{"compound": "ordered AlP₀.₄As₀.₆", "space_group": "I4̄m2, #119", "method": "HSE06", "calculated VBM–CBM gap [eV]": 2.10}
{"compound": "ordered W₀.₅Mo₀.₅S₂", "space_group": "P6̄m2, #187", "lab value": "W0.5Mo0.5S2 (alloy, P63/mmc): band gap 1.4 eV (photoluminescence at ambient conditions)", "method": "optB88-vdW", "calculated VBM–CBM gap [eV]": 0.80}
{"compound": "ordered In₀.₅Ga₀.₅S", "system": "2D form, εxx = +1%, other strain components zero, x ∥ shortest lattice vector", "method": "PBE0@PBE", "calculated VBM–CBM gap [eV]": 3.27}
{"compound": "ordered In₀.₅Al₀.₂₅Ga₀.₂₅N", "space_group": "P3m1, #156", "system": "under uniaxial strain of -0.8% in the [112̄0] direction", "method": "PBE0@PBE", "calculated VBM–CBM gap [eV]": 2.34}
{"compound": "Cs₂CaH₂Cl₂", "space_group": "P4/mmm, #123", "method": "PBE+D3(BJ)", "calculated VBM–CBM gap [eV]": 3.75}
{"compound": "2H-CuAlO₂", "space_group": "P6₃/mmc, #194", "system": "+2% biaxial strain parallel to (0001)", "method": "GGA-PBEsol", "calculated VBM–CBM gap [eV]": 1.93}
{"compound": "ordered In₀.₂₅Al₀.₇₅P₀.₅As₀.₅", "space_group": "Pmm2, #25", "system": "under 0.5 GPa pressure", "method": "GGA-PBEsol", "calculated VBM–CBM gap [eV]": 1.04}
{"compound": "Co2PtNi", "space_group": "Cmmm", "method": "LDA", "calculated VBM–CBM gap [eV]": 0.00}
{"compound": "gallium aluminum arsenide (Ga₂AlAs₃)", "space_group": "P3m1, #156", "system": "+2.4% biaxial strain parallel to (0001)", "method": "HSE06@PBE", "remark": "doubtful: the step to a band edge, which was taken from another method's bands, may not hold here", "calculated VBM–CBM gap [eV]": 1.00}
{"compound": "ordered Ga₀.₇₅Al₀.₂₅N", "space_group": "P3m1, #156", "lab value": "Ga0.75Al0.25N (alloy, P63mc): band gap 3.95 eV (film, 106 nm, 300 K, spectroscopic ellipsometry)", "method": "GW (G0W0 from PBEsol)", "calculated VBM–CBM gap [eV]": 3.62}
{"compound": "lutetium aluminum oxide (Lu₃AlO₆)", "space_group": "Pm, #6", "method": "LAK", "calculated VBM–CBM gap [eV]": 2.74}
{"compound": "GeSiO4", "space_group": "Cmmm", "system": "+1% biaxial strain in the (001) plane", "method": "GLLB-SC", "calculated VBM–CBM gap [eV]": 5.24}
{"compound": "W3Mo5N8", "space_group": "P-3m1", "system": "at 12 GPa", "method": "GGA-PBEsol", "calculated VBM–CBM gap [eV]": 0.00}
{"compound": "Pd-Au-Pb compound PdAuPb₈", "space_group": "C222, #21", "system": "using the PdAuSn₈ cell parameters", "method": "revTPSS", "calculated VBM–CBM gap [eV]": 0.00}
{"compound": "scandium tantalum oxide (ScTaO₄)", "space_group": "Pc, #7", "system": "under 3 GPa pressure", "method": "PBE0", "calculated VBM–CBM gap [eV]": 5.38}
{"compound": "layered LiCoO₂", "space_group": "R3̄m, #166", "method": "HSE06", "calculated VBM–CBM gap [eV]": 4.06}
{"compound": "rhenium molybdenum oxide (ReMoO₆)", "space_group": "P4/mmm, #123", "system": "(001) plane strained biaxially by +2%, remaining dimensions unchanged", "method": "LDA", "calculated VBM–CBM gap [eV]": 0.00}
{"compound": "W-Cu-Al compound W₂CuAl₅", "space_group": "P4/mmm, #123", "system": "under uniaxial strain of +0.8% in the [100] direction", "method": "r²SCAN", "calculated VBM–CBM gap [eV]": 0.00}
{"compound": "wurtzite AlN", "lab value": "band gap 6.2 eV (wurtzite, 300 K, direct)", "method": "rSCAN", "calculated VBM–CBM gap [eV]": 4.95}
{"compound": "ordered AgTa₀.₅Nb₀.₅O₃", "space_group": "R3̄, #148", "method": "HSE06@PBE", "calculated VBM–CBM gap [eV]": 3.55}
{"compound": "ordered CdS₀.₂₅Se₀.₅Te₀.₂₅", "space_group": "Pmm2, #25", "system": "under uniaxial strain of -2% in the [010] direction", "method": "GGA-PBEsol", "calculated VBM–CBM gap [eV]": 0.31}
{"compound": "ordered Hf₀.₂₅Zr₀.₂₅Ti₀.₅O₂", "space_group": "C222, #21", "system": "+0.75% biaxial strain parallel to (001)", "method": "B3LYP", "calculated VBM–CBM gap [eV]": 4.04}
{"compound": "ordered AlP₀.₅As₀.₅", "space_group": "P3m1, #156", "system": "under uniaxial strain of -0.8% in the [0001] direction", "method": "mBJ", "calculated VBM–CBM gap [eV]": 2.35}
{"compound": "magnesium cobalt tin sulfide (MgCo₂Sn₂S₂)", "space_group": "C2/m, #12", "system": "-4.5% biaxial strain parallel to (001)", "method": "GGA-PBE", "calculated VBM–CBM gap [eV]": 0.00}
{"compound": "In6GeS", "space_group": "P-6m2", "method": "GGA-PBE", "calculated VBM–CBM gap [eV]": 0.00}
{"compound": "Cd4S3Te", "space_group": "P3m1", "method": "PBEsol+U", "calculated VBM–CBM gap [eV]": 0.00}
{"compound": "Janus SnSSe", "lab value": "SnSSe (alloy, P-3m1): band gap 1.59 eV (nanostructure, diffuse reflectance)", "method": "PBEsol0", "calculated VBM–CBM gap [eV]": 2.03}
{"compound": "Al₃NPAs", "space_group": "P3m1, #156", "method": "HSEsol", "calculated VBM–CBM gap [eV]": 0.00}
{"compound": "Mn-Fe-Ni compound MnFe₂Ni₃", "space_group": "C2/m, #12", "method": "LDA", "calculated VBM–CBM gap [eV]": 0.00}
{"compound": "antifluorite K₂ReBr₆", "system": "+2.4% biaxial strain parallel to (001)", "method": "r²SCAN", "remark": "not the ground state", "calculated VBM–CBM gap [eV]": 1.57}
{"compound": "ordered Mg₂Si₀.₅Ge₀.₅", "space_group": "R3̄m, #166", "system": "-0.8% biaxial strain parallel to (0001)", "method": "GLLB-SC", "calculated VBM–CBM gap [eV]": 0.52}
{"compound": "In₃Se₂S", "space_group": "Cm, #8", "system": "+1% biaxial strain parallel to (100)", "method": "PBE0@PBE", "calculated VBM–CBM gap [eV]": 1.55}